Crystal, Space group, Case, Theory, Result, expt.
TiPtAl5, "P4/mmm, #123", "Si at the Al position (Si_Al) (12-fold site), 1 in 20", r2SCAN, cell length a 4.166 Å; c 6.550 Å; mean distance between the dopant and its 12 nearest neighbours 2.824 Å; change in average atomic volume -0.577 %, -
Li5PS4Cl2, Amm2, "Bi substituting for S (4-fold site), 25% Bi", PBEsol, cell length a 7.178 Å; unit-cell parameter b 10.59 Å; c 6.514 Å; mean distance between the dopant and the closest atom 2.571 Å; change in average atomic volume 12.73 %, -
IrCo14Ni, "P4/mmm, #123", -, r2SCAN, cell length a 5.014 Å; c 7.077 Å, -
ScPt2Ag, "I4/mmm, #139", "Cu at the Ag position (Cu_Ag), 1 in 8", r2SCAN, cell length a 4.107 Å; c 7.742 Å; mean distance between the dopant and its 12 nearest neighbours 2.802 Å; change in average atomic volume -0.882 %, -
fergusonite LuNbO4, C2/c, "Mn substituting for Lu, 1 in 4", HSE06, cell length a 6.825 Å; unit-cell parameter b 10.91 Å; c 4.971 Å; mean distance between the dopant and its 8 nearest neighbours 2.343 Å; change in average atomic volume -1.693 %, -
ScAg5O9, "P1, #1", close pair, HSE06, cell length a 7.671 Å; unit-cell parameter b 7.740 Å; c 8.116 Å; d_min(Sc–Sc) 3.311 Å, -
stannite Cu2CdSiTe4, "I-42m, #121", "W at the Cu position (W_Cu), 25% W", r2SCAN, cell length a 6.188 Å; c 12.14 Å; mean distance between the dopant and its 4 nearest neighbours 2.604 Å; change in average atomic volume 3.809 %, -
Ti2Fe2RhPtAl2, "P-4m2, #115", -, PBEsol, cell length a 4.204 Å; c 5.945 Å, -
Ti2Mo3, "C2/m, #12", -, r2SCAN, cell length a 12.85 Å; unit-cell parameter b 4.453 Å; c 2.794 Å; crystallographic density D_x 8.032 g cm⁻³; ⟨d_NN⟩ 2.685 Å; lattice parameter β (conventional cell) 97.28 degrees, -
B4C (tetraboron carbide), "Cm, #8", -, r2SCAN, cell length a 10.09 Å; unit-cell parameter b 11.19 Å; c 8.751 Å, -
BaWO4 (barium tungsten oxide), "C2/c, #15", "Se at the W position (Se_W), 1 in 4", HSE06, cell length a 5.606 Å; c 12.80 Å; mean distance between the dopant and its 4 nearest neighbours 1.643 Å; change in average atomic volume -1.233 %, -
Ba2ThCu2S5, "C2/m, #12", "Zn at the Cu position (Zn_Cu), 1 in 6", r2SCAN, cell length a 13.68 Å; unit-cell parameter b 4.108 Å; c 9.464 Å; mean distance between the dopant and its 4 nearest neighbours 2.356 Å; change in average atomic volume -0.103 %, -
WRh2, "I41/amd, #141", -, r2SCAN, cell length a 3.862 Å; c 23.00 Å; crystallographic density D_x 15.09 g cm⁻³; ⟨d_NN⟩ 2.692 Å; minimum interatomic distance 2.691 Å, -
In5P3S3, "Pm, #6", "Tl at the In position (Tl_In) (next to 1 P and 3 S), 1 in 15", r2SCAN, cell length a 4.109 Å; unit-cell parameter b 12.30 Å; c 5.848 Å; mean distance between the dopant and its 4 nearest neighbours 2.587 Å; change in average atomic volume 0.420 %, -
Na2CdMnCl6, "R3, #146", -, r2SCAN, cell length a 6.757 Å; c 17.85 Å, -
TaB2 (tantalum diboride), "P-3m1, #164", "Y at the Ta position (Y_Ta), 1 in 18", r2SCAN, cell length a 3.096 Å; c 3.338 Å; mean distance between the dopant and its 12 nearest neighbours 2.485 Å; change in average atomic volume 1.304 %, -
Rb2CaZn2Se4, "C2/m, #12", -, HSE06, cell length a 16.02 Å; unit-cell parameter b 4.178 Å; c 8.150 Å; crystallographic density D_x 4.241 g cm⁻³; ⟨d_NN⟩ 2.738 Å; lattice parameter β (conventional cell) 109.2 degrees, -
Mg2ZnSSe2, Cmc21, -, HSE06, cell length a 12.36 Å; unit-cell parameter b 7.085 Å; c 6.588 Å; crystallographic density D_x 3.499 g cm⁻³; ⟨d_NN⟩ 2.430 Å; minimum interatomic distance 2.359 Å, -
Al5BN3As3, P3m1, -, r2SCAN, cell length a 3.421 Å; c 17.33 Å, -
Ra2ZrSnO6, "Fm-3m, #225", "K at the Ra position (K_Ra), 1 in 8", r2SCAN, cell length a 8.406 Å; mean distance between the dopant and its 12 nearest neighbours 2.995 Å; change in average atomic volume -0.503 %, -
CuInHfO4, "Pmc21, #26", "Zr at the Hf position (Zr_Hf), 1 in 4", r2SCAN, cell length a 3.241 Å; unit-cell parameter b 9.995 Å; c 5.468 Å; mean distance between the dopant and its 6 nearest neighbours 2.148 Å; change in average atomic volume -0.009 %, -
Y2RuIr3Si4, P-4m2, "Sn substituting for Si (site 2 of 3), 1 in 16", r2SCAN, cell length a 4.172 Å; c 9.667 Å; mean distance between the dopant and its 4 nearest neighbours 2.562 Å; change in average atomic volume 1.460 %, -
Sr3Si5, "P31m, #157", -, r2SCAN, cell length a 7.192 Å; c 4.548 Å, -
hexagonal tungstic oxide, "P6/mmm, #191", -, r2SCAN, cell length a 7.382 Å; c 3.797 Å, "a = 7.298, c = 3.899 Å (diffraction)"
BiInTe3, "Cm, #8", -, rVV10, cell length a 7.639 Å; unit-cell parameter b 4.451 Å; c 10.51 Å; crystallographic density D_x 6.812 g cm⁻³; ⟨d_NN⟩ 3.030 Å; average nearest-neighbor distance around Te (CN = 3) 3.098 Å, -
L12 TiPt3, Pm-3m, "In substituting for Pt, 16.7% In", r2SCAN, cell length a 3.980 Å; mean distance between the dopant and its 12 nearest neighbours 2.815 Å; change in average atomic volume 4.609 %, -
RaSrS2, "R-3m, #166", "As at the S position (As_S), 1 in 14", r2SCAN, cell length a 4.498 Å; c 21.99 Å; mean distance between the dopant and its 6 nearest neighbours 3.264 Å; change in average atomic volume 1.170 %, -
SrMgH4, Cmc21, "La substituting for Sr, 1 in 8", PBEsol, cell length a 3.900 Å; unit-cell parameter b 13.10 Å; c 5.610 Å; mean distance between the dopant and its 10 nearest neighbours 2.441 Å; change in average atomic volume -0.841 %, -
W2Rh9Ga, "P4/mmm, #123", "Si at the Ga position (Si_Ga), 1 in 4", r2SCAN, cell length a 3.822 Å; c 11.47 Å; mean distance between the dopant and its 12 nearest neighbours 2.693 Å; change in average atomic volume -0.294 %, -
ZrSnS4, "P21, #4", -, r2SCAN, cell length a 6.356 Å; unit-cell parameter b 6.098 Å; c 6.871 Å; crystallographic density D_x 4.258 g cm⁻³; ⟨d_NN⟩ 2.507 Å; lattice parameter β (conventional cell) 97.85 degrees, -
ordered Mg0.4Hg0.4Zn0.2S, "Cm, #8", -, HSE06, cell length a 13.36 Å; unit-cell parameter b 4.040 Å; c 9.909 Å, -
YSc2In3N6, "Pmm2, #25", -, r2SCAN, cell length a 3.294 Å; unit-cell parameter b 4.687 Å; c 9.775 Å, -